First-principles data

crystal & symmetry & system & experiment & method & remark & energy of formation [eV/atom] \\
\hline
HgPbS2 & P4/mmm & - & - & PET-MAD-S 1.6 (machine-learned potential) & - & -0.36 \\
tetragonal GeS2 & I-42d & - & GeS2 (P21/c): formation enthalpy = -125 kJ/mol (at 298 K, by fluorine bomb calorimetry) & DFT (r2SCAN) & - & -0.41 \\
trigonal GaScCu$_2$O$_4$ & P$\bar{3}$m1 & - & - & DFT-PBEsol & - & -1.90 \\
Mg2AsI & R3m & - & - & PBE+D3(BJ) & - & -0.65 \\
shandite-type Pb$_2$Rh$_3$S$_2$ & - & - & - & SCAN & doubtful: it includes the strain energy of another functional's geometry & -0.45 \\
trigonal Ga$_5$AlN$_6$ & P31m & - & - & DFT-PBE & - & -0.63 \\
hexagonal ordered W$_{0.5}$Mo$_{0.5}$O$_2$ & P$\bar{6}$m2 & - & - & DFT-PBE & doubtful: it includes the strain energy of another functional's geometry & -1.91 \\
orthorhombic Zr$_3$SiO$_8$ & Amm2 & - & - & SevenNet-l3i5 (machine-learned potential) & - & -2.95 \\
ZrBrCl & P4/nmm & - & - & SCAN & doubtful: it includes the strain energy of another functional's geometry & -1.07 \\
monoclinic SnZnN$_2$ & Pm & - & - & DFT-PBE & - & 0.16 \\
orthorhombic InSc$_5$N$_6$ & Cmmm & - & - & DFT (LDA) & doubtful: it includes the strain energy of another functional's geometry & -1.91 \\
monoclinic Ni$_6$Pt$_2$GeSi$_7$ & Pm & - & - & DFT (LDA) & doubtful: it includes the strain energy of another functional's geometry & -0.57 \\
Y2PbZrO6 & R32 & - & - & MACE-MPA-0+D3(BJ) (machine-learned potential) & - & -2.95 \\
Sb2AlP2As & P3m1 & - & - & DFT-PBE & - & -0.04 \\
cubic Sn$_2$LaNaO$_6$ & Fm$\bar{3}$m & - & - & DFT (r2SCAN) & - & -2.29 \\
monoclinic BiCs$_2$SbO$_4$ & C2 & ordered C2 structure with 33% unlike-atom pairs & - & PBE+D3 & - & -1.39 \\